compound	symmetry	case	theory	volume [Å³/atom]	lab value
KCl (potassium chloride)	-	(001) biaxial strain, ε = -1.2%	MACE-MPA-0 (machine-learned potential)	32.1	unstrained KCl (Fm-3m): volume = 31.15 Å³/atom (diffraction)
Ga3AlAs4 (gallium aluminum arsenide)	P-4m2, no. 115	-	PET-MAD-S 1.6 (machine-learned potential)	22.9	-
GeBi4Te7	P-3m1, no. 164	-0.5% uniaxial strain parallel to [0001]	GFN1-xTB (tight binding)	28.9	-
Ca2BiNbO6 (calcium bismuth niobium oxide)	Amm2, no. 38	-	SevenNet-0+D3(BJ) (machine-learned potential)	21.3	-